Q: What does r²SCAN+U give for rhombohedral RhCoCl<sub>6</sub> (space group R3)?
A: The formation energy is -0.81 eV/atom.

Q: What does r2SCAN give for orthorhombic IrRhEu (space group Imma)?
A: The formation energy is -0.55 eV/atom.

Task: estimate the rev-vdW-DF2 result for cubic potassium hexabromopalladate (K<sub>2</sub>PdBr<sub>6</sub>) (space group Fm-3m).
Answer: formation energy -0.99 eV/atom

Task: estimate the r²SCAN+U result for KNiF6 (space group R-3m).
Answer: formation energy -1.56 eV/atom

Task: estimate the r²SCAN+rVV10 result for rhombohedral Co<sub>7</sub>O<sub>12</sub> (space group R-3).
Answer: formation energy -1.24 eV/atom

Q: What does r²SCAN+U give for trigonal TaNi<sub>2</sub>Bi<sub>3</sub>O<sub>9</sub> (space group P-3m1)?
A: The formation energy is -1.60 eV/atom.

Q: What does r2SCAN give for tetragonal Re<sub>2</sub>BaC<sub>2</sub> (space group I4/mmm)?
A: The formation energy is 0.24 eV/atom.

Q: What does r²SCAN+U give for orthorhombic UNa<sub>3</sub>O<sub>4</sub> (space group Cmmm)?
A: The formation energy is -2.63 eV/atom.
Experimentally, UNa3O4 (cubic) has a formation enthalpy of -2023.8 kJ/mol (298 K).

Q: What does r2SCAN give for orthorhombic Mn<sub>3</sub>HF<sub>5</sub> (space group Pmn2<sub>1</sub>)?
A: The formation energy is -2.39 eV/atom.

Q: What does r²SCAN+rVV10 give for trigonal Bi<sub>2</sub>Ge<sub>2</sub>Te<sub>5</sub>?
A: The formation energy is -0.14 eV/atom.
In experiments on it, the formation enthalpy is -210 kJ/mol (powder, 298 K, EMF of concentration cells).

Task: estimate the r2SCAN result for Mg3O(CN2)2 (space group P-3m1).
Answer: formation energy -1.17 eV/atom

Task: estimate the r²SCAN+rVV10 result for Co2PdTa4Se12 (space group C2/m).
Answer: formation energy -0.77 eV/atom

Task: estimate the PBE result for tetragonal PaScSr<sub>2</sub>O<sub>6</sub> (space group I4/m).
Answer: formation energy -3.34 eV/atom

Q: What does r²SCAN+U give for Ni5O6 (space group C2/m)?
A: The formation energy is -0.97 eV/atom.

Task: estimate the HSE06+D3 result for infinite-layer CuSrO<sub>2</sub>.
Answer: formation energy -1.85 eV/atom

Task: estimate the r²SCAN+U result for NiCo2O4 (space group Imma).
Answer: formation energy -1.20 eV/atom

Q: What does r²SCAN+rVV10 give for CrSeCl (space group Pmmn)?
A: The formation energy is -1.16 eV/atom.

Task: estimate the HSE06 result for AlHTe (space group Pnnm).
Answer: formation energy -0.32 eV/atom

Q: What does r²SCAN+U+rVV10 give for perovskite YTiO3 (space group Pnma)?
A: The formation energy is -3.61 eV/atom.

Q: What does PBE0 give for high-pressure hexagonal dilithium carbonate?
A: The formation energy is -1.91 eV/atom.
When Li2CO3 (monoclinic, C2/c) is measured, the formation enthalpy is -1215.5 kJ/mol (298 K).

Q: What does r²SCAN+rVV10 give for orthorhombic potassium calcium bromide (KCaBr<sub>3</sub>) (space group Cmcm)?
A: The formation energy is -2.21 eV/atom.

Task: estimate the r²SCAN+U+rVV10 result for MnUO4 (space group Imma).
Answer: formation energy -2.95 eV/atom

Q: What does r2SCAN give for monoclinic GaNi<sub>3</sub>Ca<sub>2</sub> (space group C2/m)?
A: The formation energy is -0.27 eV/atom.

Q: What does r2SCAN give for tetragonal Pd<sub>6</sub>GdK (space group P4/mmm)?
A: The formation energy is -0.29 eV/atom.